Q: What does GGA-PBE give for Hf3O (R-3c)?
A: The calculated band gap Eg is 0.00 eV.

Task: estimate the r²SCAN result for MgZnAl4O8 (F-43m) (remark: doubtful: it includes the strain energy of another functional's geometry).
Answer: formation enthalpy -3.14 eV per atom

Q: What does GW (G0W0@PBE) give for K2HF (P4/mmm) (+1% biaxial strain in the (110) plane)?
A: The calculated direct band gap is 7.221 eV.

Task: estimate the RPBE result for cubic SrHfO3 (Pm-3m).
Answer: average volume per atom 14.5 Å3/atom

Q: What does GGA-PBE give for Zr2V12GaPb11 (P-6m2)?
A: The magnetization M is 0.00 Bohr magnetons per atom.

Q: What does GGA-PBEsol give for ZrWC2 (P-6m2) (+2% biaxial strain in the (0001) plane, other dimensions held)?
A: The lowest zone-center optical phonon frequency (negative if imaginary) is 127.6 cm^-1.

Task: estimate the GGA-PBE result for CoMn (Pm-3m).
Answer: average volume per atom 11.6 Å3/atom

Task: estimate the MACE-MPA-0 (machine-learned potential) result for ordered Mg0.5Cd0.5Se (R3m).
Answer: lowest zone-center optical phonon frequency (negative if imaginary) 45.17 cm^-1

Task: estimate the optB88-vdW result for HfSnSi (Fdd2) (at 1.5 GPa).
Answer: electronic density of states near the Fermi level (within about 0.2 eV) 0.343 states/eV per atom

Task: estimate the PET-OMat-S (machine-learned potential) result for W2CrO9 (Cmmm).
Answer: lowest zone-center optical phonon frequency (negative if imaginary) -355.7 cm^-1

Task: estimate the GGA-PBEsol result for Pb2TiSnO6 (P4/mmm) (at 10 GPa).
Answer: lattice constant a 3.941 angstrom, lattice constant c 7.839 angstrom, density 9.232 g cm⁻³, mean NN distance 2.098 angstrom, shortest Pb–neighbor distance in the first coordination shell 2.729 angstrom and largest Pb–ligand distance in the first coordination shell 2.831 angstrom

Task: estimate the PET-OMat-S (machine-learned potential) result for ordered MgS0.8Te0.2 (I-4m2).
Answer: G_Hill 17.39 GPa, VRH Young's modulus 46.63 GPa, elastic stiffness constant C11 78.74 GPa, elastic stiffness constant C12 27.78 GPa, elastic stiffness constant C13 41.41 GPa and elastic stiffness constant C33 60.06 GPa

Task: estimate the HSE06@PBE result for CaPbZr2O6 (Amm2).
Answer: calculated direct band gap 4.911 eV

Q: What does GFN1-xTB (tight binding) give for ordered Si0.5Ge0.5 (R-3m) (-2% biaxial strain in the (0001) plane)?
A: The average volume per atom is 22.4 Å3/atom.

Task: estimate the PBE+U result for Sr2Mn2VF12 (P-1).
Answer: lattice constant a 6.111 angstrom, b-axis length 6.599 angstrom and lattice constant c 6.771 angstrom

Q: What does SCAN give for 2H-silver aluminate (+4.5% biaxial strain in the (0001) plane, other dimensions held)?
A: The calculated band gap Eg is 1.82 eV.
Experimentally, unstrained AgAlO2 (orthorhombic β, Pna21) has a band gap of 2.95 eV.

Task: estimate the GGA-PBE result for V3Fe3Sn2 (P-6m2) (+3% uniaxial strain along [0001]).
Answer: electronic density of states near the Fermi level (within about 0.2 eV) 0.829 states/eV per atom, spin polarization P close to the Fermi level 8.78 %, largest on-site spin moment 2.133 μB, strain energy Es 6.528 meV per atom and σ_uniaxial (tensile > 0) 5.029 GPa

Task: estimate the SCAN result for Ge2Sc2Te5 (P-3m1) (P-3m1 order with 0% unlike pairs) (remark: doubtful: it includes the strain energy of another functional's geometry).
Answer: ΔE relative to the P-3m1 ordered structure (29% unlike pairs) 87.92 meV per atom

Q: What does r²SCAN give for SrPbTi2O6 (P4/mmm) (-2.4% biaxial strain in the (001) plane) (remark: doubtful)?
A: The hole effective mass (harmonic mean over directions) is 0.745 mₑ.

Task: estimate the r²SCAN+D4 result for copper indium sulfide (P63/mmc).
Answer: electron band mass 0.33 mₑ
Experimentally, CuInS2 (I-42d) has an electron mass of 0.16 m_e.

Q: What does LDA give for NaMnVF6 (P42nm)?
A: The magnetization M is 0.78 Bohr magnetons per atom.

Q: What does GGA-PBEsol give for ordered Ta1.5Nb0.5O5 (Pmm2) (+0.5% biaxial strain in the (001) plane)?
A: The hole effective mass (harmonic mean over directions) is 1.787 mₑ.

Task: estimate the rev-vdW-DF2 result for ordered Si3.5Ge0.5C3 (R3m) (at 6 GPa).
Answer: average volume per atom 11.4 Å3/atom

Task: estimate the r²SCAN+D4 result for InGaCuO4 (R3m) (+1.5% uniaxial strain along [11-20], other dimensions held).
Answer: calculated band gap Eg 0.00 eV

Q: What does SevenNet-0 (machine-learned potential) give for Sr2Zr2O3S3 (Pmmm)?
A: The formation enthalpy is -2.33 eV per atom.

Task: estimate the LDA result for Pb2BiTaO6 (P4/mmm) (on the lattice of Ba2BiTaO6).
Answer: electronic density of states near the Fermi level (within about 0.2 eV) 0.188 states/eV per atom

Q: What does LDA give for ordered Ge0.5Sn0.5F2 (P4/nmm)?
A: The hole effective mass (harmonic mean over directions) is 1.637 mₑ.

Task: estimate the HSE06@PBE result for SiGe2N4 (I-42d) (-0.5% biaxial strain in the (001) plane).
Answer: calculated direct band gap 4.292 eV

Task: estimate the optB88-vdW result for CsCl-type ruthenium monosilicide.
Answer: electronic density of states near the Fermi level (within about 0.2 eV) 0.144 states/eV per atom

Q: What does GGA-PBE give for Zr2N2O (P21/m)?
A: The average volume per atom is 12.9 Å3/atom.

Task: estimate the GGA-PBEsol result for a sheet of GeSb2Te4.
Answer: VBM depth below vacuum 4.86 eV

Task: estimate the GGA-PBEsol result for a 2D sheet of carbon (-1% biaxial strain in its plane).
Answer: avg. in-plane σ2D (tension > 0) -4.484 N/m